Simulation summary

crystal	symmetry	theory	net magnetization [Bohr magnetons per atom]	lab value
CuCr2O6 (copper chromium oxide)	P-1	r2SCAN+U	0.1	-
Li2MnF6	P-3m1	r2SCAN+U	0.3	-
KPdF3	Pm-3m	r²SCAN	0.0	-
LiVP2O7	P2_1	r2SCAN+U	0.2	-
Ca2NiF6	P42/mnm	r2SCAN+U	0.2	-
Sr3OsO6	P-1	r²SCAN	0.0	Sr3OsO6 (cubic B-site-ordered double perovskite, Fm-3m): saturation moment per atom = 0.077 μB (film, 1.9 K, SQUID-VSM magnetometry)
InCr3S5 (indium chromium sulfide)	C2/m	r²SCAN	0.0	-
Ba7MnFe6F34 (barium manganese iron fluoride)	C2/m	r2SCAN+U	0.1	-